Calculated properties

Calculations on thortveitite-type magnesium diarsenate with PBE yield an atomic volume of 12.3 Å^3/atom. Measurements on it find a volume of 11.77 Å³/atom (diffraction).